First-principles data

At the PBE level, NbTaAl₂O₈ (I-4, #82) shows a hole effective mass (harmonic mean over directions) of 0.999 m0. At the rSCAN level, a sheet of TiSTe (-0.75% uniaxial strain in its plane, at right angles to a shortest lattice vector) shows a density of states within about 0.2 eV of the Fermi energy of 0.267 states/eV per atom. At the GW (G0W0 from PBE) level, Mg2C (Fm-3m) (-2.4% uniaxial strain along [001]) shows a theoretical lowest direct bandgap of 2.115 eV. According to PET-OMat-S (machine-learned potential), Ti₂Co₂SiGe (P-6m2, #187) has an E_f of -0.26 eV atom⁻¹. At the AM05 level, Ti (titanium) (Im-3m, #229) (at 2 GPa) shows a density of states within about 0.2 eV of the Fermi energy of 2.249 states/eV per atom and a Fermi velocity averaged over the Fermi surface of 3.004 10⁵ m/s. According to PBEsol, SrTi2SnO6 (P4/mmm) has a theoretical lowest direct bandgap of 1.612 eV. As measured, unstrained ZrRuSi (P-62m) has a volume of 15.78 Å³/atom (diffraction). At the PET-OMAD-S (machine-learned potential) level, ZrRuSi (P-62m) (-1% biaxial strain in the (0001) plane) shows a volume per atom of 15.5 Å³ per atom. According to AM05, Mg₄IBr₇ (Cm, #8) has an E_f of -1.46 eV atom⁻¹. At the PBE+D3(BJ) level, Sn₂TiZrS₈ (P2/m, #10) shows an E_f of -0.96 eV atom⁻¹. At the LDA level, Pb3S2Se (P31m) (remark: doubtful: it includes the strain energy of another functional's geometry) shows an E_f of -0.40 eV atom⁻¹. At the PET-OMat-S (machine-learned potential) level, Ru₆Ge₂Si (P-6, #174) shows a bulk modulus of 214 GPa. According to r2SCAN, Rb2CoC2O6 (Fdd2) has a net magnetization of 0.00 Bohr magnetons per atom.